RuPt4NiSi4 (Amm2), +1% [100] uniaxial strain; DFT-r2SCAN; volume 14.3 Å³/atom
C10H10F6ClN2P (C2/m), applied [100]–[010] shear of +3%; rVV10; energy relative to the unstrained cell 0.050 meV/atom; shear stress 0.043 GPa
Cs3H2F (Cmcm); rSCAN; mean electron effective mass 0.65 m_e
Ba2LaTaO6 (C2/m), uniaxial [100] strain of +1%, laterally clamped; DFT-r2SCAN (remark: doubtful); mean electron effective mass 0.76 m_e
GeCl3 (R-3), at 4 GPa; rev-vdW-DF2; volume 23.9 Å³/atom
I2Br (C2), uniaxial [100] strain of +1%, laterally clamped; HSE06+D3 (remark: doubtful: it relaxed to a cell whose proportions differ from the given one's by over 8%); calculated smallest direct gap 2.546 eV; hole mass (harmonic mean over directions) 1.311 m_e; energy relative to the unstrained cell 0.001 meV/atom; uniaxial stress, positive in tension 0.050 GPa
SrCo2Ga2 (Fddd); DFT-r2SCAN; volume 18.2 Å³/atom
NiAg2Cu2Al5 (Cm); DFT-r2SCAN; volume 14.9 Å³/atom
ScNi2Zn (P4/mmm); PET-OMat-S (machine-learned potential); lowest optical phonon at the zone centre (negative if imaginary) 155.2 cm⁻¹
InAl4As4Sb (I-4m2), at 8 GPa; DFT-r2SCAN (remark: doubtful); extinction coefficient at 193 nm 2.826
Ca2GaO3Br (P4/nmm), at p = 9 GPa; PET-OMat-S (machine-learned potential); volume 14.0 Å³/atom
Ag2CdSiSe4 (I-42m); WC; formation energy -0.31 eV/atom
ZnSnP14 (Pnma), uniaxial [010] strain of +3%, laterally clamped; DFT-HSE06; calculated band gap 1.79 eV; vs expt.: unstrained ZnSnP14 (Pnma): band gap = 1.6 eV
MgCoGe (P4/nmm); WC (remark: doubtful: it includes the strain energy of another functional's geometry); formation energy -0.33 eV/atom
Cd4ZnO5 (R3m); PBEsol+D3; calculated band gap 0.00 eV; vs expt.: Cd0.8Zn0.2O (alloy, Fm-3m): optical gap = 2.52 eV (film, Optical gap)
CdAl2O4 (P-42m), using the CdGa2O4 cell parameters; DFT-PBEsol; calculated smallest direct gap 2.109 eV
HfTa2AlC4 (P1), P1 order with 58% unlike pairs; PET-MAD-S 1.6 (machine-learned potential); shear modulus (Hill average) 178.3 GPa; Young's modulus (Hill average) 432.7 GPa; highest zone-centre vibration of the computed cell 784.6 cm⁻¹; energy relative to the C2/m order -4.913 meV/atom; Poisson's ratio (Hill average) 0.213; longitudinal speed of sound in a polycrystal 6.519 km/s
Fe10Ga5Si (Immm); PET-OMat-S (machine-learned potential) (remark: doubtful: it relaxed to a cell whose proportions differ from the given one's by over 8%); formation energy -0.12 eV/atom
TaPd6Sb (P4/mmm); MACE-MPA-0 (machine-learned potential); lowest optical phonon at the zone centre (negative if imaginary) 61.59 cm⁻¹
Au3Ge (I4/mmm); PET-OMat-S (machine-learned potential); formation energy 0.03 eV/atom
Ni3Cu3Ga2 (Pmmm); DFT-r2SCAN (remark: doubtful); density of states within about 0.2 eV of the Fermi level 0.336 states/eV per atom
HfZr2Se3Te2S (Cm); DFT (LDA) (remark: doubtful: it includes the strain energy of another functional's geometry); formation energy -1.22 eV/atom
SnPt2S3Se3 (P3m1), -2.4% biaxial strain in the (0001) plane, other dimensions held; EV93; calculated band gap 0.90 eV
YTaPb (P4/nmm); HISS; density of states within about 0.2 eV of the Fermi level 0.721 states/eV per atom
rock salt HgO (Fm-3m), at p = 12 GPa; AM05; calculated band gap 0.00 eV; vs expt.: HgO (montroydite, Pnma) at ambient pressure: band gap = 1.9 eV
AgHgSI (Pmma), +0.8% biaxial strain in the (001) plane; SCAN; mean electron effective mass 0.28 m_e
HfN (P63/mmc); HISS; density of states within about 0.2 eV of the Fermi level 0.190 states/eV per atom
CaSnTeO6 (P312); DFT-HSE06; lattice constant a 5.273 Å; lattice constant c 5.041 Å; density 5.232 g/cm³; mean distance to the nearest neighbour 1.994 Å; shortest distance from Ca to its first shell of neighbours 2.418 Å; longest distance from Ca to its first shell of neighbours 2.418 Å
NbPt5Zn2 (I4/mmm); WC; density of states within about 0.2 eV of the Fermi level 0.412 states/eV per atom
ordered Mg0.4Cd0.6Se0.6Te0.4 (R3m), biaxial ε_∥ = -4.5%, (10-10) plane; DFT-r2SCAN; calculated smallest direct gap 0.624 eV
W2CoIr (Pmma); DFT-r2SCAN; volume 14.0 Å³/atom
FeIr2Zn (R-3m), tetrahedral spin order; DFT-PBEsol (remark: doubtful); density of states within about 0.4 eV of the Fermi level 0.924 states/eV per atom; energy relative to the parallel start 73.29 meV per Fe atom